Calculated properties

| formula | space group | system | method | calculated smallest valence-to-conduction band gap at the same k-point [eV] | measured |
|---|---|---|---|---|---|
| ordered Mg0.5Cd0.5S0.5Se0.5 | P3m1 | - | GLLB-SC | 3.211 | - |
| wurtzite indium arsenide | - | (10-10) facet, 11.1 Å film | GGA-PBEsol | 0.581 | InAs (wurtzite, P63mc): band gap 0.44 eV (nanostructure, 300 K, polarized photocurrent spectroscopy) |